compound & symmetry & system & method & remark & result & experiment \\
\hline
SeOF$_2$ & No. 11 & - & HSE06+D3 & - & compression modulus 10 GPa & - \\
InSbTe$_3$ & No. 36 & - & HSE06+D3 & - & calculated bandgap 0.43 eV & - \\
PtIn2GeO6 & R3 & +1.2% uniaxial strain along [0001] & HSE06 & - & strain-induced change in total energy 0.634 meV/atom; axial stress under uniaxial loading (tensile positive) 1.613 GPa & - \\
ZrTi$_2$MoZn$_2$ & No. 65 & +3% strain along [001], no Poisson relaxation & r2SCAN & - & near-Fermi-level density of states (DOS, window half-width ≈ 0.2 eV) 0.892 states/eV per atom; strain-induced change in total energy 8.372 meV/atom; axial stress under uniaxial loading (tensile positive) 5.100 GPa & - \\
Al$_5$GaPN$_2$Sb$_3$ & No. 8 & - & SevenNet-0 (machine-learned potential) & - & compression modulus 63 GPa & - \\
β-PbO$_2$ & - & +1% isotropic strain within the (001) plane & SCAN+rVV10 & - & V/N 14.2 Å^3/atom & unstrained PbO2 (P42/mnm): volume = 13.87 Å³/atom (diffraction) \\
cubic antiperovskite Sr$_3$SiO & - & - & PBEsol & without LO-TO splitting & highest phonon wavenumber at q = 0 (without LO–TO splitting) 289 cm-1 & - \\
Au2GeO3 & Imm2 & - & r2SCAN+D3(BJ)-ATM & doubtful: it includes the strain energy of another functional's geometry & formation energy per atom -0.57 eV/atom & - \\
VHf3S4Te4 & P3m1 & - & PBEsol & doubtful: it includes the strain energy of another functional's geometry & formation energy per atom -1.06 eV/atom & - \\
Ni$_2$PbGa$_2$ & No. 194 & - & vdW-DF3-opt1 & - & V/N 16.5 Å^3/atom & - \\
AlB2-type CrB$_2$ & No. 191 & - & BEEF-vdW & doubtful; without LO-TO splitting & highest phonon wavenumber at q = 0 (without LO–TO splitting) 922 cm-1 & - \\
Ag$_2$HgSnSTe$_3$ & No. 9 & - & PET-OMAD-S (machine-learned potential) & - & G$_H$ 12.50 GPa; E$_{VRH}$ 34.23 GPa; VRH Poisson's ratio 0.369; longitudinal sound velocity v$_l$ (polycrystalline) 3.050 km s⁻¹; transverse sound velocity v$_t$ of the polycrystalline aggregate 1.389 km s⁻¹; Debye characteristic temperature from elastic data 149.3 K & - \\
Hf2Zr2RuRh3 & Pm & Amm2 order with 40% unlike pairs & HSE06 & - & calculated bandgap 0.00 eV & - \\
PdPt3Ge8 & Pm-3m & - & AM05 & - & refractive index at a wavelength of 193 nm 1.272; Im(ñ) at 193 nm 2.616 & - \\
L12 LuGa$_3$ & - & - & PBEsol & - & V/N 17.7 Å^3/atom & volume = 18.11 Å³/atom (diffraction) \\
CoSi$_2$ & No. 140 & - & r2SCAN & - & lattice parameter along the a axis 5.436 Å; lattice parameter c 4.802 Å; density 5.388 g cm⁻³; average nearest-neighbor distance 2.373 Å; min. NN distance for Co 2.373 Å & CoSi2 (cubic, Fm-3m): density = 4.95 g/cm³ \\
HfSiGe$_2$O$_8$ & No. 12 & - & r2SCAN & - & mean bond length between the Si site and its 6 nearest neighbours 1.807 Å & - \\
Ti3NbSe8 & P-3m1 & - & rev-vdW-DF2 & - & formation energy per atom -1.08 eV/atom & - \\
Rb$_2$InBiCl$_6$ & No. 225 & - & LDA & - & formation energy per atom -1.59 eV/atom & - \\
Mn$_6$CN$_2$ & No. 162 & - & SOGGA & - & V/N 9.3 Å^3/atom & - \\
Mg$_8$SeTe$_7$ & No. 42 & (100)-plane biaxial strain: +1.5%, cell clamped out of plane & WC & - & effective mass of electrons 0.17 mₑ & - \\
Li$_3$NpS$_4$ & No. 15 & - & MACE-MPA-0 (machine-learned potential) & - & compression modulus 35 GPa & - \\
VCrGaC & P63mc & - & PBEsol & - & density 6.867 g cm⁻³; average nearest-neighbor distance 2.126 Å; lattice parameter along the a axis 2.872 Å; lattice parameter c 12.50 Å; mean bond length between the Cr site and its 3 nearest neighbours 1.947 Å & - \\
V3GaC & Cmcm & at 6 GPa & PBEsol & - & refractive index at a wavelength of 589 nm 3.320; refractive index at a wavelength of 193 nm 1.877 & - \\
W$_6$S$_3$O & No. 38 & - & r2SCAN+rVV10 & - & V/N 16.1 Å^3/atom & - \\
LiAlW$_2$O$_8$ & No. 164 & - & MACE-MPA-0 (machine-learned potential) & without LO-TO splitting & highest phonon wavenumber at q = 0 (without LO–TO splitting) 969 cm-1 & - \\
LaCu2Ga2 & P4/nmm & - & PET-OMat-S (machine-learned potential) & without LO-TO splitting & highest phonon wavenumber at q = 0 (without LO–TO splitting) 208 cm-1 & - \\
Ti$_2$InSi & No. 123 & - & HSE06 & doubtful: it includes the strain energy of another functional's geometry & formation energy per atom -0.42 eV/atom & - \\
La$_2$BiTe & No. 67 & - & HSE06 & - & near-Fermi-level density of states (DOS, window half-width ≈ 0.4 eV) 0.401 states/eV per atom & - \\
TiNb$_2$Ga$_3$ & No. 65 & - & MACE-MPA-0 (machine-learned potential) & without LO-TO splitting & highest phonon wavenumber at q = 0 (without LO–TO splitting) 235 cm-1 & - \\
ZnRhTe & No. 216 & - & r2SCAN & - & V/N 19.2 Å^3/atom & - \\
Zn3Pb5S8 & Pm & - & PBEsol & - & calculated minimum vertical band gap 1.427 eV & - \\